WC run on Ca2SnO4 (calcium orthostannate) (Pbam), (001) plane strained biaxially by +3%, remaining dimensions unchanged finished: calculated band gap = 2.59 eV [experiment: unstrained Ca2SnO4 (Pbam): band gap 5.05 eV]
rVV10 run on C20H14N2O8 (P-1) finished: calculated band gap = 0.99 eV
DD-r2SCANH run on C7H5ClO2 (P2_1) finished: calculated band gap = 4.48 eV
HSE06+D3(BJ) run on C6H8F4Hg2N2 (P-1) finished: calculated band gap = 3.96 eV
HSE06 hybrid DFT run on MgMnSe2 (P-4m2), (001) in-plane biaxial strain of +1% finished: calculated band gap = 2.53 eV
r2SCAN+D3(BJ) run on C34H42N6NiS4 (P-1) finished: calculated band gap = 0.60 eV
r2SCAN meta-GGA run on MnFe3Co2Ni2 (Amm2), at p = 15 GPa finished: calculated band gap = 0.00 eV
optB88-vdW run on C3H5AuClN (P2_1/m) finished: calculated band gap = 3.44 eV
HSE06 hybrid DFT run on willemite-type zinc germanate, -3% [0001] uniaxial strain, lateral dimensions fixed finished: calculated band gap = 4.14 eV [experiment: unstrained Zn2GeO4 (willemite, R-3): band gap 4.6 eV]
DFT-LDA run on Zn2HfSiO6 (R3) finished: calculated band gap = 3.41 eV
HSEsol+SOC run on TiNbSb (I4/mmm) finished: calculated band gap = 0.00 eV
DFT (PBEsol) run on Ba2ScAuO6 (Fm-3m) finished: calculated band gap = 1.38 eV
DFT-LDA run on C10H12N2O8Se2 (P-1) finished: calculated band gap = 3.42 eV
DFT-LDA run on PtTaBr6 (C2/m) finished: calculated band gap = 0.00 eV
HSE12s run on Gd2Li2In (P4/mbm) finished: calculated band gap = 0.00 eV
DFT-LDA run on TaPt2Pd (Pmmn), (001) in-plane biaxial strain of +1.6% finished: calculated band gap = 0.00 eV
HSEsol run on CoPtRu2Si5 (P3m1), using the CoPtNi2Si5 cell parameters finished: calculated band gap = 0.00 eV
HSEsol run on fluorite-type purple gold, (111) in-plane biaxial strain of +1% finished: calculated band gap = 0.00 eV [experiment: unstrained AuAl2 (Fm-3m): band gap 0 eV (a metal, no gap)]
PBE0 run on C26H8Br2F14N2O4 (P-1), at p = 1 GPa finished: calculated band gap = 3.23 eV
HSE06 hybrid DFT run on FePO4 (C2) finished: calculated band gap = 4.33 eV
GW (G0W0@PBE) run on Ag6AsPO8 (R3), (10-10) in-plane biaxial strain of -1.5% finished: calculated band gap = 1.35 eV
HSE06 hybrid DFT run on Ag3AsO4 (silver orthoarsenate) (P-43n) (remark: doubtful) finished: calculated band gap = 1.20 eV [experiment: band gap 1.6 eV (powder)]
PBE0-1/3 run on ZnScAlSe2Te2 (C2) finished: calculated band gap = 2.79 eV
rev-vdW-DF2 run on Hg3Bi2S2Cl8 (C2/m), (100) in-plane biaxial strain of -0.8% finished: calculated band gap = 2.86 eV [experiment: unstrained Hg3Bi2S2Cl8 (C2/m): band gap 3.26 eV (optical measurement)]
DFT-LDA run on ordered Zr1.5Ti0.5CSn (P3m1) finished: calculated band gap = 0.00 eV
HSE06 hybrid DFT run on CuPt (Pmma) finished: calculated band gap = 0.00 eV
SCAN run on Cu2ZnGeS4 (CZGS) (Ama2), (001) in-plane biaxial strain of -3% (remark: doubtful: the result may owe much to the strain of another method's geometry) finished: calculated band gap = 0.55 eV [experiment: unstrained Cu2ZnGeS4 (phase not stated): band gap 2.0 eV (direct)]
HISS run on LiNb13O33 (C2/m), strained +0.75% in shear between [100] and [010] (remark: doubtful: the cells may differ in a second way, such as a distortion that only some of them made, so their differences needn't come from the stated change) finished: calculated band gap = 3.98 eV
DD-RSH-CAM run on BiGaO3 (P4mm) finished: calculated band gap = 3.54 eV
HSE06 hybrid DFT run on Ti4W5 (P-3m1), (10-10) in-plane biaxial strain of +2% finished: calculated band gap = 0.00 eV
HISS run on C8H5ClN4 (P-1) finished: calculated band gap = 4.14 eV
PBEsol+DMFT run on NiSi (Pmmn), +2.25% shear strain between [001] and [010] finished: calculated band gap = 0.00 eV [experiment: unstrained NiSi (Pnma): band gap 0 eV (metallic, no gap)]